Calculated properties

[DFT-LDA] cell of 16 MgO formula units in the NaCl structure with 6 Be substituting for Mg, one quasi-random cell, stress-free, space group P1, pseudocubic axes a ≤ b ≤ c (remark: not checked against measurements; the rock-salt cell is probably only metastable; the rock-salt cell is far from its ideal form): cell parameter a = 3.952 Å, cell length b = 4.223 Å, lattice constant c = 4.267 Å, unit-cell volume per formula unit (V/Z) = 17.80 Å³, largest deviation of α, β or γ from 90° = 0.5 degrees
[DFT-LDA] GaN in the flat-layer P6_3/mmc-type hexagonal structure (planarity imposed), 16.7% of cation sites occupied by La, clamped to the wurtzite phase's (0001) plane at 0% biaxial strain, one quasi-random Ga40La8N48 cell (remark: not checked against measurements): unit-cell parameter a = 3.285 Å, c = 5.391 Å
[r²SCAN+rVV10] LaAlO3 in its perovskite form, (001) film at -2% biaxial strain, space group I4/mcm, pseudocubic axes a ≤ b (remark: not checked against measurements): cell parameter a = 3.705 Å, cell length b = 3.705 Å, lattice constant c = 3.850 Å, unit-cell volume per formula unit (V/Z) = 52.85 Å³, mean metal–anion–metal bridging angle between octahedra = 172.0 degrees
[r2SCAN meta-GGA] MnP-type PtSi (remark: the lattice has imaginary phonons at 295 K in one or more functionals): a-axis lattice constant = 5.6155 Å, b-axis length = 3.6107 Å, lattice constant c = 5.9511 Å [experimental value: a = 5.595, b = 3.603, c = 5.932 Å (diffraction, on the paper's own axes)]
[r²SCAN+rVV10] Al0.75Sc0.25N in the flat-layer P6_3/mmc-type hexagonal structure (planarity imposed), 16.7% of cation sites occupied by La, clamped to the wurtzite phase's (0001) plane at 0% biaxial strain, one quasi-random Al28Sc12La8N48 cell (remark: not checked against measurements): unit-cell parameter a = 3.364 Å, c = 4.958 Å
[RPBE] InBi in P4/nmm (remark: without dispersion, so weakly bound layers or chains may lie too far apart): a-axis lattice constant = 5.012 Å, lattice constant c = 5.198 Å [experimental value: a = 4.963, c = 4.846 Å (87 K)]
[DFT (PBEsol)] Pca2₁ ZrO2 with 3.12% Mg on cation sites, compensated by vacancies on 1.56% of O sites, (111) film at +1% biaxial strain, one quasi-random Zr31MgO63 cell (remark: not checked against measurements): unit-cell parameter a = 5.273 Å, b-axis length = 5.073 Å, c = 5.093 Å
[HSE06 hybrid DFT] Pca2₁ Hf0.5Zr0.5O2 with 6.25% Co on cation sites, compensated by vacancies on 3.12% of O sites, stress-free, one quasi-random Hf15Zr15Co2O62 cell (remark: not checked against measurements): unit-cell parameter a = 5.232 Å, b-axis length = 5.050 Å, c = 5.086 Å